* Li2AgCd (F-43m), (100) slab, t_film = 9.2 Å: rev-vdW-DF2 work function 3.95 eV
* InAl2GaO6 (Cm): DFT-PBE density 4.924 g/cm³, mean distance to the nearest neighbour 1.840 Å, lattice constant a 12.62 Å, lattice constant b 3.110 Å, lattice constant c 5.885 Å, β of the conventional cell 102.4 °
* Heusler LuCu2In, (110) slab, t_film = 9.3 Å: DFT-PBE mean distance to the nearest neighbour 2.801 Å, distance between the film's outermost nuclei 7.274 Å, shortest distance between two atoms 2.773 Å
* Li2Sn5 (P4/mbm), (100) surface, 5.1 Å film: RPBE+D3 work function 3.68 eV
* Zr2CoFeIn (Cmmm): DFT-PBEsol net moment 0.25 μB/atom
* TiP-type zirconium monoarsenide, point defect Va_As[0] (site 2 of 2), 32-site supercell, μ_As at the As-rich limit: DFT (LDA) (remark: doubtful: it includes the strain energy of another functional's geometry) defect formation energy 4.05 eV
* beta-sodium tetrathiophosphate: HSE06@PBE computed band gap 3.31 eV; vs experiment: Na3PS4 (P-421c): band gap 4.05 eV (powder, UV-vis diffuse reflectance)
* BST 50/50 (R3m), point defect Va_Ti[0] (site 1 of 2), supercell of 30 atoms: PBE+U net spin moment of the cell 3.993 μB, largest spin moment on one atom 0.849 μB
* Pt2Mo-type VNi2 (Immm), (010) surface, 7.0 Å film: MEAM (force field) surface energy 2.53 J/m2
* AuCuSb2 (P-3m1), point defect Co_Cu, substitution level 1/9: DFT-PBE (remark: doubtful: the average over energy may be far from the value at the Fermi level itself, and can even change the other way) density of states within about 0.4 eV of the Fermi level 0.390 states/eV per atom
* Sc2InGaN4 (R-3m): DFT-PBEsol computed widest gap near the Fermi level 1.647 eV, computed gap between filled and empty levels 1.647 eV
* ordered InTe0.5Se0.5 (Cm), sheet, 1 layer thick: r2SCAN+D3(BJ) mean electron mass 0.20 m_e
* cobalt monogermanide, (100) film, around 11 Å in thickness: DFT-PBEsol work function 4.56 eV
* TiAg (P4/nmm), (100) slab, t_film = 5.7 Å: DFT (r2SCAN) surface energy 1.80 J/m2
* TaTiC2 (P4/mmm): DFT-PBEsol volume 10.5 Å³/atom
* ordered Al0.25Ga0.75As (Pm-3m): SCAN volume 18.7 Å³/atom